| Crystal | Space group | System | Method | Result | experiment |
|---|---|---|---|---|---|
| CuO₂ | P2₁/c | - | r²SCAN+U+rVV10 | volume 9.6 Å³/atom | CuO2 (Fmmm): volume = 18.93 Å³/atom (diffraction) |
| cuprite-type Ag₂O | - | - | DFT (r2SCAN) | volume 17.9 Å³/atom | volume = 17.98 Å³/atom (diffraction) |
| ZnSeO3 | Pnma | - | DD-r²SCANH with spin-orbit coupling | computed band gap 6.15 eV | - |
| MgCu₃ | R3̄m | (011̄8) face | DFT (r2SCAN) | surface energy 1.39 J/m2 | - |
| 4H-SiC | - | - | DFT (r2SCAN) | electronic permittivity by r2SCAN 6.62 | electronic permittivity = 6.56 (4-layer polytype, in the basal plane, long-wavelength limit of Cauchy fit to measured indices) |
| YAlO₃ | P6₃cm | - | hybrid DFT (HSE06) | computed band gap 5.69 eV | - |
| SrMgBe₄N₄ | P4/mcc | - | hybrid DFT (HSE06) | net moment 0.00 μB/atom | - |
| MgGa2TeSe3 | P1 | - | r²SCAN+rVV10 | energy of formation -0.83 eV/atom | - |
| Cs₂PbTe₂ | Ibam | (010) face | DFT (r2SCAN) | surface energy 0.12 J/m2 | - |
| ZnSi₅P | C2/m | - | r²SCAN+rVV10 | computed least direct gap 0.95 eV | - |
| Nb₅WOs₂ | R3̄m | (0001) face | DFT (r2SCAN) | work function 3.36 eV | - |
| SrTiN2 | P4/nmm | neutral N vacancy | DFT (r2SCAN) | change of the net moment by a vacancy 0.00 μB | - |
| Hf2Sn | Pnma | (010) surface | DFT (r2SCAN) | work function 4.16 eV | - |
| Ni₃Ga₂Te₂ | R3̄m | - | DFT (r2SCAN) | density 7.67 g/cm³; energy above competing phases 92 meV/atom; cohesive energy 3.71 eV/atom; states at Fermi level 0.27 per eV per atom | - |
| CsCuHfSe₃ | Cmcm | - | r²SCAN+rVV10 | bulk modulus 41 GPa | - |
| Ni₅CuB₆ | Amm2 | - | DFT (r2SCAN) | net moment 0.00 μB/atom | - |
| CsSm2AgSe4 | Cmcm | - | DFT (r2SCAN) | density 5.99 g/cm³; energy above competing phases 19 meV/atom | - |
| LiAlC | P4/nmm | - | DFT (r2SCAN) | electronic permittivity by r2SCAN 6.23 | - |
| Pd₃Al₄Ge | R3̄m | (0001) face | DFT (r2SCAN) | work function 4.69 eV | - |
| PbTiSnO₆ | P4₂nm | - | r²SCAN+rVV10 | density 7.20 g/cm³; energy above competing phases 41 meV/atom; cohesive energy 5.25 eV/atom | - |
| LiMgZrTaN4 | C2 | (110) surface | DFT (r2SCAN) | surface energy 1.24 J/m2 | - |
| Ni₂Ir₁₁HgSn₁₂Bi₂ | R3̄m | (0001) face, different surface termination, without spin polarization | DFT (r2SCAN) | surface energy 0.39 J/m2 | - |
| NaLa2Lu3 | P-3m1 | - | DFT (r2SCAN) | energy of formation 0.08 eV/atom | - |
| Ni6Ge2Si | P-62m | - | DFT (r2SCAN) | shear modulus 55 GPa; Young's modulus 150 GPa | - |